Computed values

## tetragonal IrCoSi2 (iridium cobalt silicide) (P4/mmm)
PBEsol results
lowest optical-branch frequency at the BZ center (negative for an imaginary mode): 87.50 cm^-1

## KScHf2O6 (Pmm2)
PBE results
theoretical lowest direct bandgap: 3.393 eV

## hexagonal Au-Ag-In compound AuAg2In (P-6m2)
PBEsol results
lowest optical-branch frequency at the BZ center (negative for an imaginary mode): 48.94 cm^-1

## CdCl2-type NiCl2
vdW-DF-C09 results
hole conductivity effective mass (directional harmonic mean): 1.212 mₑ
maximum local spin moment: 1.424 μ_B
expt.: ordered moment = 2.11 μB (for Ni)

## orthorhombic Ti-Nb-Al compound TiNbAl4 (F222)
PBE results
ρ_calc: 4.100 g/cm3
avg. NN distance rNN: 2.752 Å
length of lattice vector a: 5.179 Å
lattice constant b: 8.351 Å
c-axis length: 9.316 Å
Nb-site bond length averaged over the 10 nearest neighbours: 2.833 Å

## monoclinic ordered W0.25Mo0.75O3 (Pm), uniaxial strain ∥ [100]: +1.5%, transverse dimensions constant
rVV10 results
theoretical lowest direct bandgap: 2.546 eV

## tetragonal BaSrNb2O6 (barium strontium niobium oxide) (P4/mmm)
PBE results
length of lattice vector a: 5.789 Å
c-axis length: 4.084 Å
ρ_calc: 6.147 g/cm3
avg. NN distance rNN: 2.212 Å

## monoclinic Ti3MoSi2C6 (C2), +2% (001) biaxial strain
r2SCAN results
maximum distance from Mo to its first-shell neighbors: 2.008 Å
out-of-plane strain normal to (001): -2.402 %

## orthorhombic Ag-Cu-Ni-Sn compound AgCu4NiSn2 (Amm2)
PBE results
theoretical energy band gap: 0.00 eV

## hexagonal ZnS (zinc sulfide) (P63mc)
Stillinger-Weber (force field) results
cell volume per atom: 19.8 Å^3/atom
expt.: volume = 19.78 Å³/atom (16-layer polytype, diffraction)

## Sr2ZrTiO6 (Amm2), started as Cm
r2SCAN results
E − E(Amm2): 0.00 meV/atom

## 4H-SiC (P63mc), +3% biaxial strain in the (0001) plane, other dimensions held
PBEsol+D3 results
hole conductivity effective mass (directional harmonic mean): 0.518 mₑ
strain energy per atom: 33.36 meV/atom
avg. in-plane stress (+ = tension): 16.22 GPa
expt.: unstrained SiC (4H, P63mc): hole mass = 1 m_e (300 K)

## Pb2HfTaO6 (P4/mmm)
LDA results
ρ_calc: 10.88 g/cm3
avg. NN distance rNN: 2.173 Å
length of lattice vector a: 4.049 Å
c-axis length: 8.097 Å
Ta-site bond length averaged over the 6 nearest neighbours: 2.010 Å

## TlIn2P3 (P3m1)
PBE0 results
theoretical energy band gap: 1.22 eV

## MnSe (P63/mmc), on the lattice of NiSe
LDA results
net magnetization: 0.86 μB/atom

## tetragonal BaCaMn2O6 (barium calcium manganese oxide) (P4/mmm), +0.5% (001) biaxial strain
PBE results
remark: not the ground state
cell volume per atom: 11.6 Å^3/atom

## orthorhombic Pb3ZrTi2O9 (lead zirconium titanium oxide) (Pmm2)
PBEsol0 results
theoretical energy band gap: 4.07 eV

## cubic ZnO (zinc oxide) (F-43m), under biaxial strain of +3% in the (111) plane, other dimensions fixed
PBEsol results
theoretical lowest direct bandgap: 0.452 eV
expt.: unstrained ZnO (zinc blende, F-43m): band gap = 3.27 eV

## trigonal CrTaNb4N6 (chromium tantalum niobium nitride) (P3m1)
MACE-MPA-0 (machine-learned potential) results
ΔEf: -0.93 eV per atom

## cassiterite (SnO2), Imma input geometry
LDA results
cell volume per atom: 12.2 Å^3/atom
expt.: volume = 11.92 Å³/atom (diffraction)

## monoclinic InB3P2Sb2 (Pm)
PBE results
ΔEf: 0.16 eV per atom

## CrVO4-type PVO4, spin-restricted
PBE results
cell volume per atom: 10.4 Å^3/atom
expt.: PVO4 (Cmcm): volume = 10.65 Å³/atom (diffraction)

## trigonal PtSSe (P3m1)
PBE+D3(BJ) results
cell volume per atom: 18.4 Å^3/atom

## tetragonal LaBiAl2O6 (lanthanum bismuth aluminum oxide) (I-42m)
PET-OMat-S (machine-learned potential) results
remark: without LO-TO splitting
highest Γ-point phonon frequency: 721 cm^-1

## MgBi2Se4, sheet
WC results
electron affinity χ: 4.21 eV

## tetragonal BiVO4 (bismuth vanadium oxide) (P4/nbm), +1.6% axial strain in the [100] direction
B3LYP results
theoretical lowest direct bandgap: 2.651 eV

## trigonal CSi3O8 (P3)
HSE06 results
theoretical lowest direct bandgap: 7.700 eV

## rhombohedral CsPt2Se3 (cesium platinum selenide) (R-3m), at p = 2 GPa
PBEsol results
theoretical lowest direct bandgap: 0.906 eV

## orthorhombic ordered Hf0.5Ti0.5Si2 (Amm2)
MACE-MPA-0 (machine-learned potential) results
cell volume per atom: 15.2 Å^3/atom

## tetragonal Mg2CdZnO4 (magnesium cadmium zinc oxide) (P4/mmm), under biaxial strain of +3% in the (001) plane, other dimensions fixed
SevenNet-l3i5 (machine-learned potential) results
strain energy per atom: 19.68 meV/atom
avg. in-plane stress (+ = tension): 8.721 GPa

## cubic Li2AuAs (lithium gold arsenide) (Fm-3m)
PW91 results
ΔEf: -0.51 eV per atom

## TaWS4 (tantalum tungsten sulfide), sheet, uniaxially strained in-plane by +1.5%, normal to a shortest lattice vector, remaining dimensions unchanged
PBEsol results
lowest optical-branch frequency at the BZ center (negative for an imaginary mode): 111.5 cm^-1